Computed values

Crystal, Space group, Case, Method, Remark, Result, measured
RuIrNi3Al5, P4mm, +2% biaxial strain in the (001) plane, SCAN, -, calculated bandgap 0.00 eV, -
Y2ZrC3, P-3m1, on the lattice of Y2ZrN3, AM05, -, average DOS within approximately ±0.2 eV of the Fermi level 0.552 states/eV per atom, -
AgCuSe2, P2_1/c, -, WC, doubtful: it includes the strain energy of another functional's geometry, ΔH_f -0.06 eV atom⁻¹, -
ilmenite nickel titanium trioxide, R-3, -, PBEsol+DMFT, not the ground state, calculated bandgap 3.20 eV, -
Li2MnSnSe4, I-4, -, DFT (PBEsol), -, average volume per atom 24.8 Å³ per atom, -
ordered Cs0.5K0.5IO3, Pm, -, r2SCAN meta-GGA, -, electron band mass 0.56 m_0, -
TaRuCo2, P4/mmm, under uniaxial strain of +1.2% in the [100] direction, r2SCAN meta-GGA, -, c-axis lattice parameter 3.690 angstrom; crystallographic density D_x 13.02 g/cm3; nearest-neighbor distance averaged over all atoms 2.607 angstrom; minimum first-shell distance around Co 2.607 angstrom; distance from cobalt to the furthest atom in its first coordination sphere 2.631 angstrom; average transverse strain -0.447 %, -
Hf2Ti2Al3, P6/mmm, under uniaxial strain of -1.5% in the [1-100] direction, WC, -, average DOS within approximately ±0.2 eV of the Fermi level 0.522 states/eV per atom, -
Pb2CdS3, Immm, -, LAK, -, directionally averaged hole effective mass (harmonic mean) 0.351 m_0, -
Fe5CoNi2, I4/mmm, -, DFT (PBEsol), -, magnetization M 1.90 μB/atom, -
Sr2LuAsO6, C2/m, -, DFT (PBEsol), -, electron band mass 0.40 m_0, -
UIrGa5, P4/mmm, under uniaxial strain of +0.5% in the [100] direction, DFT (PBEsol), -, min. optical phonon freq. at Γ (imag. as negative) 101.4 cm^-1, -
MnIrCoSn, F-43m, -, DFT (PBEsol), without LO-TO splitting, ω_max(Γ) 217 cm^-1, -
titanium orthosilicate (TiSiO4), Pmmm, -, DFT (PBEsol), -, "calculated direct gap E_g,dir 1.221 eV", -
C16H12N8S2, P-1, -, rVV10, -, ΔH_f 0.03 eV atom⁻¹, -
MnAu2Sn, Fm-3m, -, AM05, -, average DOS within approximately ±0.2 eV of the Fermi level 0.295 states/eV per atom; Fermi velocity averaged over the Fermi surface 8.398 10⁵ m/s; spin polarization near the Fermi level -41.76 %; maximum local spin moment 4.157 Bohr magnetons, -
Sb4N6O, Pnnm, -, DFT-LDA, doubtful: it includes the strain energy of another functional's geometry, ΔH_f 0.53 eV atom⁻¹, -
lead monosulfide (PbS), Amm2, -, HSE06 hybrid DFT, -, "calculated direct gap E_g,dir 0.833 eV; median optical transition energy 3.723 eV", "PbS (rocksalt, Fm-3m): smallest direct gap = 0.41 eV (300 K, direct)"
B4SbAsP2, Pm, strained +3% in shear between [010] and [001], M06-2X, -, "calculated direct gap E_g,dir 3.454 eV", -
SrZn5Te6, C2/m, -, AM05, -, calculated bandgap 0.56 eV, -
hcp elemental iron, P6_3/mmc, under uniaxial strain of +2% in the [1-100] direction, HSE06 hybrid DFT, -, calculated bandgap 0.00 eV, "unstrained Fe (Im-3m): band gap = 0 eV (a metal, no gap)"
LaYO2Te, I4mm, (001) plane strained biaxially by -0.8%, HSE06 hybrid DFT, -, electron band mass 2.93 m_0, -
RuAgF6, P-31c, -, HSE06 hybrid DFT, -, magnetization M 0.38 μB/atom, -
Cd3Be5Se4Te4, R3m, -, HSE06 hybrid DFT, -, calculated bandgap 1.14 eV, -